* BSF (No. 38): r2SCAN+rVV10 shifted to the HSE06 gap real part of the refractive index for E ∥ a at 589 nm 2.31, refractive index along the b axis at 589 nm 1.60, refractive index at 589 nm for light polarized along c 1.76
* BiAgLi2Br6 (No. 5): r2SCAN shifted to the HSE06 gap+SOC principal index of refraction at λ = 589 nm with vibration direction 27° from c 2.29, refractive index at 589 nm for light polarized at 46° to a 2.46, refractive index along the b axis at 589 nm 2.49
* Mg3Ba2H10 (No. 12): r2SCAN shifted to the HSE06 gap principal index of refraction at λ = 589 nm with vibration direction 45° from c 2.02, refractive index at 589 nm for light polarized at 23° to a 2.03, refractive index along the b axis at 589 nm 2.04
* CaBePH (P3m1): r2SCAN shifted to the HSE06 gap ordinary index no at 589 nm (E ⊥ c) 2.97, refractive index at 589 nm for light polarized along c 2.89
* Sn3S2Cl2 (No. 12): r2SCAN+rVV10 shifted to the HSE06 gap refractive index at 589 nm for light polarized at 24° to a 3.07, refractive index along the b axis at 589 nm 3.27, principal index of refraction at λ = 589 nm with vibration direction 38° from c 4.12
* β-cuprous iodide (No. 164): r2SCAN shifted to the HSE06 gap+SOC ordinary index no at 589 nm (E ⊥ c) 2.41, refractive index at 589 nm for light polarized along c 2.49; vs experiment: CuI (F-43m): refractive index 2.346 (at 589.3 nm); CuI (marshite, F-43m): refractive index 2.346 (at 589 nm, natural crystal)
* clinopyroxene ZnCaGe2O6 (No. 15): r2SCAN shifted to the HSE06 gap principal index of refraction at λ = 589 nm with vibration direction 18° from c 1.81, refractive index along the b axis at 589 nm 1.82, refractive index at 589 nm for light polarized at 33° to a 1.86
* PbCH5SBr3 (No. 6): r2SCAN shifted to the HSE06 gap principal index of refraction at λ = 589 nm with vibration direction 21° from c 2.15, refractive index at 589 nm for light polarized at 16° to a 2.28, refractive index along the b axis at 589 nm 2.29
* NiMnSe2O8 (No. 164): r2SCAN+U shifted to the HSE06 gap ordinary index no at 589 nm (E ⊥ c) 1.86, refractive index at 589 nm for light polarized along c 1.84
* Ba2CmSbO6 (No. 148): r2SCAN shifted to the HSE06 gap ordinary index no at 589 nm (E ⊥ c) 2.01, refractive index at 589 nm for light polarized along c 2.00
* palladium tetrachloride (PdCl4) (No. 15): r2SCAN+rVV10 shifted to the HSE06 gap refractive index at 589 nm for light polarized at 20° to a 3.39, refractive index along the b axis at 589 nm 3.61, principal index of refraction at λ = 589 nm with vibration direction 14° from c 4.14
* C12H22Br2MgN10O6 (No. 2): r2SCAN+rVV10 shifted to the HSE06 gap refractive index at 589 nm for light polarized at 27° to a 1.52, principal index of refraction at λ = 589 nm with vibration direction 14° from c 1.82, index of refraction at 51° to the b-axis for a wavelength of 589 nm 1.94
* Cs3Ru2Cl9 (P63/mmc): r2SCAN+rVV10 shifted to the HSE06 gap ordinary index no at 589 nm (E ⊥ c) 1.83, refractive index at 589 nm for light polarized along c 2.22
* Ni2Fe3CrP6O24 (No. 146): r2SCAN+U shifted to the HSE06 gap ordinary index no at 589 nm (E ⊥ c) 1.34, refractive index at 589 nm for light polarized along c 1.64
* C16H48Si8 (No. 2): r2SCAN+rVV10 shifted to the HSE06 gap index of refraction at 25° to the b-axis for a wavelength of 589 nm 1.75, refractive index at 589 nm for light polarized at 23° to a 1.75, principal index of refraction at λ = 589 nm with vibration direction 40° from c 1.81
* Sr(OH)2·H2O (No. 26): r2SCAN+rVV10 shifted to the HSE06 gap real part of the refractive index for E ∥ a at 589 nm 1.61, refractive index along the b axis at 589 nm 1.61, refractive index at 589 nm for light polarized along c 1.59
* PbTlSbCl6 (No. 163): r2SCAN+rVV10 shifted to the HSE06 gap ordinary index no at 589 nm (E ⊥ c) 2.15, refractive index at 589 nm for light polarized along c 2.12
* La2Pb4O7 (No. 2): r2SCAN+rVV10 shifted to the HSE06 gap principal index of refraction at λ = 589 nm with vibration direction 11° from c 2.33, refractive index at 589 nm for light polarized at 33° to a 2.38, index of refraction at 58° to the b-axis for a wavelength of 589 nm 2.42
* Ni2Ti3V(PO4)6 (P1): r2SCAN+U shifted to the HSE06 gap index of refraction at 36° to the b-axis for a wavelength of 589 nm 1.69, refractive index at 589 nm for light polarized at 59° to a 1.84, index of refraction at 54° to the b-axis for a wavelength of 589 nm 1.85
* Pu3Na4AsS8 (No. 166): r2SCAN shifted to the HSE06 gap ordinary index no at 589 nm (E ⊥ c) 2.92, refractive index at 589 nm for light polarized along c 2.37
* CeLiBrCl4 (No. 12): r2SCAN+rVV10 shifted to the HSE06 gap principal index of refraction at λ = 589 nm with vibration direction 17° from c 1.64, refractive index at 589 nm for light polarized at 25° to a 2.24, refractive index along the b axis at 589 nm 2.18
* ReLiKBr6 (No. 163): r2SCAN+rVV10 shifted to the HSE06 gap ordinary index no at 589 nm (E ⊥ c) 2.03, refractive index at 589 nm for light polarized along c 1.99
* BaCa3Te4 (P63/mmc): r2SCAN+rVV10 shifted to the HSE06 gap ordinary index no at 589 nm (E ⊥ c) 2.58, refractive index at 589 nm for light polarized along c 2.66
* NaK2H3 (No. 164): r2SCAN shifted to the HSE06 gap ordinary index no at 589 nm (E ⊥ c) 1.66, refractive index at 589 nm for light polarized along c 1.65
* SnCrKO4 (No. 6): r2SCAN+U shifted to the HSE06 gap RI (λ = 589 nm, ⊥ ab plane) 1.74, real part of the refractive index for E ∥ a at 589 nm 1.90, refractive index along the b axis at 589 nm 1.90
* SnKRbBr4 (No. 107): r2SCAN+rVV10 shifted to the HSE06 gap ordinary index no at 589 nm (E ⊥ c) 2.21, refractive index at 589 nm for light polarized along c 1.98
* W2BaTeO9 (No. 4): r2SCAN shifted to the HSE06 gap refractive index at 589 nm for light polarized at 43° to a 2.10, principal index of refraction at λ = 589 nm with vibration direction 44° from c 2.17, refractive index along the b axis at 589 nm 2.19
* Pd2HgLiF8 (No. 12): r2SCAN shifted to the HSE06 gap principal index of refraction at λ = 589 nm with vibration direction 16° from c 1.19, refractive index at 589 nm for light polarized at 38° to a 1.90, index of refraction at 33° to the b-axis for a wavelength of 589 nm 1.97
* LiAgPbBr4 (Imma): r2SCAN shifted to the HSE06 gap+SOC real part of the refractive index for E ∥ a at 589 nm 2.17, refractive index along the b axis at 589 nm 2.23, refractive index at 589 nm for light polarized along c 2.20
* AlCuCsF6 (No. 74): r2SCAN shifted to the HSE06 gap real part of the refractive index for E ∥ a at 589 nm 1.48, refractive index along the b axis at 589 nm 1.44, refractive index at 589 nm for light polarized along c 1.44
* Pr3B2O6Cl3 (No. 176): r2SCAN shifted to the HSE06 gap ordinary index no at 589 nm (E ⊥ c) 1.94, refractive index at 589 nm for light polarized along c 1.90
* La3AsS5Br2 (No. 9): r2SCAN+rVV10 shifted to the HSE06 gap refractive index at 589 nm approximately along c* 2.55, refractive index along the b axis at 589 nm 2.56, refractive index at 589 nm for light polarized at 4° to a 2.60